Computed values

[PET-OMat-S (machine-learned potential)] cubic NbGe3 [Pm-3n, #223]: lowest optical phonon at the zone centre (negative if imaginary) = 65.15 cm⁻¹
[DFT-PBE] tetragonal Mg2TiCrO6 [P4/mmm, #123]: density of states within about 0.2 eV of the Fermi level = 0.313 states/eV per atom, spin polarisation near the Fermi level = 99.48 %, largest spin moment on one atom = 1.816 μB
[PET-OMat-S (machine-learned potential)] tetragonal RuNiAg2 [P4/mmm, #123]: volume = 15.0 Å³ per atom
[PW91] MoSiC2 [P63mc], +1% biaxial strain in the (0001) plane: volume = 11.9 Å³ per atom
[HSE06@PBE] HfWO5 [I4mm], at 4 GPa: calculated band gap = 3.37 eV
[PBEsol+D3(BJ)] Lu4Ag2LiCuS8 [Cm], -1.5% biaxial strain in the (001) plane (remark: doubtful): mean electron mass = 0.70 electron masses
[DFT-PBE] willemite-II silicon nitride (remark: doubtful: it includes the strain energy of another functional's geometry): energy of formation = -0.90 eV per atom [expt.: Si3N4 (β, P63): formation enthalpy -827.8 kJ/mol]
[DFT (LDA)] hexagonal manganese telluride [P6_3/mmc, #194] (remark: doubtful): density of states within about 0.2 eV of the Fermi level = 0.245 states/eV per atom
[PET-MAD-S 1.6 (machine-learned potential)] InSb [P4/mmm], at 0.5 GPa (remark: without LO-TO splitting): top optical phonon = 127 cm⁻¹ [expt.: InSb (F-43m) at ambient pressure: highest zone-centre phonon 179.5 cm⁻¹ (300 K, THz-TDS and far-FTIR reflectivity)]
[SevenNet-l3i5 (machine-learned potential)] trigonal GaAlNAs [P3m1, #156], -2% biaxial strain in the (0001) plane: energy relative to the unstrained cell = 4.150 meV/atom, mean in-plane stress, positive in tension = -1.908 GPa
[DFT-PBEsol] tetragonal ScVZn2 [P4/mmm, #123]: volume = 15.7 Å³ per atom
[DFT-PBEsol] MnCoSn [P63/mmc]: density of states within about 0.2 eV of the Fermi level = 0.758 states/eV per atom, spin polarisation near the Fermi level = -16.89 %, largest spin moment on one atom = 2.817 μB
[DFT (r2SCAN)] tetragonal BaAgTeF [P4/nmm, #129] (remark: doubtful: it includes the strain energy of another functional's geometry): energy of formation = -2.16 eV per atom
[DFT-PBE] monoclinic Pd3NiGe2Si2 [Pm, #6]: lattice constant a = 5.598 Å, lattice constant b = 3.514 Å, lattice constant c = 6.169 Å, density = 7.929 g/cm³, mean distance to the nearest neighbour = 2.427 Å, β of the conventional cell = 90.01 °
[DFT (r2SCAN)] Cr2S3 [R-3], on the lattice of Cr2Se3: largest spin moment on one atom = 2.952 μB [expt.: unstrained Cr2S3 (β, R-3): ordered moment 1.72 μB (for Cr, 4.2 K, Cr I site)]
[DFT-PBE] tetragonal ZrSn3O8 [P-4m2, #115]: density = 5.540 g/cm³, mean distance to the nearest neighbour = 2.081 Å, lattice constant a = 4.025 Å, lattice constant c = 10.64 Å, mean distance from the Sn site to its 6 nearest neighbours = 2.091 Å
[PBEsol+D3] trigonal Al2AsBi [P3m1, #156]: lowest optical phonon at the zone centre (negative if imaginary) = 40.50 cm⁻¹
[PBEsol+D3(BJ)-ATM] NaMgSb [P4/nmm]: bulk modulus = 32 GPa
[GW (G0W0@PBE)] delta-HAlO2 [Pmn2_1, #31], at 2.5 GPa: calculated smallest direct gap = 8.558 eV
[DFT-PBEsol] 4H-BaSrMn2O6, +3% biaxial strain in the (0001) plane (remark: not the ground state): largest spin moment on one atom = 2.655 μB, mean in-plane stress, positive in tension = 7.464 GPa
[DFT-PBE] tetragonal ordered Sn0.5Ge0.5Se [P4/mmm, #123]: volume = 25.4 Å³ per atom
[DFT-PBE] K3Cl2Br [P3m1]: density = 2.192 g/cm³, mean distance to the nearest neighbour = 3.221 Å
[DFT-PBE] Mn4AuZn3 [P4/mmm]: density of states within about 0.2 eV of the Fermi level = 0.611 states/eV per atom, spin polarisation near the Fermi level = -33.80 %, largest spin moment on one atom = 3.631 μB
[MACE-MPA-0+D3(BJ) (machine-learned potential)] tetragonal K2HgTiTe4 [I-42m, #121], -4.5% biaxial strain in the (001) plane (remark: without LO-TO splitting): top optical phonon = 257 cm⁻¹
[MACE-MPA-0+D3(BJ) (machine-learned potential)] orthorhombic cesium lead bromide: volume = 37.8 Å³ per atom [expt.: volume 39.83 Å³/atom (diffraction)]
[DFT-PBEsol] RbRu4O8 [I4/m], +2.4% biaxial strain in the (001) plane: strain normal to the (001) plane = -1.136 %
[DFT-PBEsol] rhombohedral CoNiSi2Bi2 [R3m, #160] (remark: doubtful: it includes the strain energy of another functional's geometry): energy of formation = 0.12 eV per atom
[HSE06@PBE] W4S5Se3 [Pm], +3% biaxial strain in the (001) plane, other dimensions held: calculated smallest direct gap = 1.605 eV
[DFT (r2SCAN)] rhombohedral InAlO3 [R3m, #160]: energy of formation = -2.19 eV per atom
[PW91] trigonal ordered Cd0.5Hg0.5Te [P3m1, #156] (remark: without LO-TO splitting): top optical phonon = 145 cm⁻¹
[DFT-PBE] TiSi2O6 [C222], -2.4% uniaxial strain along [010]: volume = 15.9 Å³ per atom
[PBE0] orthorhombic Hg5SSe2Te2 [Imm2, #44] (remark: doubtful: the k-points may have missed a band edge, or a crossing of bands): calculated band gap = 0.29 eV